First-principles data

compound  symmetry  functional  V/N [Å3/atom]  measured
Hg4STe6Zn3  Cm  Stillinger-Weber (force field)  30  -
CoFe4Ni3Pt4  Imm2  MACE-MPA-0 (machine-learned potential)  13  -
Co6FeNiPd2  Amm2  EAM (force field)  12  -
Ca3OSi  Imma  MS1  21  Ca3OSi (Pnma): volume = 20.98 Å³/atom (diffraction)
BaN2Zr  P4/nmm  r²SCAN  18  -
orthorhombic Bi2Se3  Pnma  r²SCAN  30  volume = 28.11 Å³/atom (diffraction)
InNTi2  R-3m  r2SCAN+SOC  14  -
Mn2Al5Ga  Cmmm  r²SCAN  14  -
CuNbO3  R-3  GGA-PBEsol  11  CuNbO3 (C2/m): volume = 13.54 Å³/atom (diffraction)
BaScCuSe3  Cmcm  MACE-MPA-0 (machine-learned potential)  25  -
Cs2Rh2S3Se  Cm  GGA-PBEsol  22  -
SrCl4  P-1  r²SCAN  29  -
Nb3ZnMgIn  I4/mmm  PET-OMat-S (machine-learned potential)  18  -
O3Y2  C2/m  PET-MAD-S 1.6 (machine-learned potential)  14  O3Y2 (Ia-3): volume = 14.89 Å³/atom (diffraction)
CoNi4PdPt3  Fmm2  r²SCAN  13  -
CaCuScSe3  P21/m  MACE-MPA-0 (machine-learned potential)  22  -
BrH8ISb2  P4mm  r2SCAN+D3(BJ)  16  -
SnGe3S2Te2  Cm  PET-OMat-S (machine-learned potential)  26  -
Ge4Ta4TiZr3  Amm2  SOGGA11  19  -
CdSn5Te6  C2/m  SevenNet-l3i5 (machine-learned potential)  32  -
Al2B2GaInSb6  C2  HISS  26  -
FeO12Sc4V3  P-1  r²SCAN  10  -
Li6Ac2AsP3  Cm  PET-OMat-S (machine-learned potential)  19  -
BeCdP4SiSn  I-4  vdW-DF3-opt1  21  -
Ti3Pd2PtIn3  P-62m  HSE  18  -
Cd2S3SeZn2  P3m1  r²SCAN  23  -
Zr2TiCo3Cu6  Fmmm  SevenNet-l3i5 (machine-learned potential)  13  -
orthorhombic perovskite AlO3Sc  -  GGA-PBEsol  9  volume = 9.30 Å³/atom (293 K, diffraction)
Ca2Pb4Se3Te3  Pmmm  r²SCAN  32  -
Ru4Pd4Sb3As  P-43m  PET-OMAD-S (machine-learned potential)  18  -
CuMg3Sr  P21/m  GGA-PBEsol  24  -
AsGa2In3NSb3  P1  SevenNet-l3i5+D3(BJ) (machine-learned potential)  26  -